- InHCl (I4/mmm): PET-MAD-S 1.6 (machine-learned potential) E_f -0.60 eV per atom
- In3Bi2 (P-3m1): r²SCAN density of states within about 0.2 eV of the Fermi energy 0.362 states/eV per atom
- ZrNb3S8 (P-3m1): rVV10 stiffness matrix element C33 53.85 GPa, stiffness matrix element C44 14.58 GPa, ν_VRH 0.230
- NbRuCo2 (P4/mmm): PET-OMat-S (machine-learned potential) (remark: without LO-TO splitting) highest phonon wavenumber at q = 0 (without LO–TO splitting) 230 cm⁻¹
- V3Mn2Pd (P4/mmm): PET-OMat-S (machine-learned potential) volume per atom 12.8 Å³ per atom
- Ga4AsSb3 (Pmm2): TPSS E_f -0.16 eV per atom
- Sn2GeSi5 (P-42m): SCAN hole effective mass mh* harmonically averaged over directions 0.155 m_e
- W2CuRuIr2Rh2 (C222): GGA-PBEsol compression modulus 326 GPa
- CoRh7 (Fm-3m): HISS (remark: not the ground state) frequency of the lowest Γ-point optical mode (negative values denote imaginary frequencies) 129.2 cm⁻¹
- Mg6S5Se (C2/m): GGA-PBEsol shear sound speed (polycrystalline) 4.199 km/s, Debye temperature (elastic) 529.0 K
- LiAt (F-43m): LAK volume per atom 37.3 Å³ per atom
- Ti5VAl2C4 (P3m1): SevenNet-l3i5 (machine-learned potential) (remark: without LO-TO splitting) highest phonon wavenumber at q = 0 (without LO–TO splitting) 696 cm⁻¹
- cubic Na3Sb (Fm-3m), +0.75% biaxial strain in the (001) plane: LDA energy relative to the unstrained structure 0.058 meV/atom, half-trace of the in-plane stress tensor (compression negative) 0.144 GPa
- LaNiGa (P-6m2): optPBE-vdW E_f -0.57 eV per atom
- Cd3In2O6 (R3m): r²SCAN effective mass of electrons 0.12 m_e
- stishovite (SiO2) (P42/mnm): PET-OMAD-S+D3(BJ) (machine-learned potential) volume per atom 7.8 Å³ per atom; vs experiment: volume = 7.75 Å³/atom (diffraction)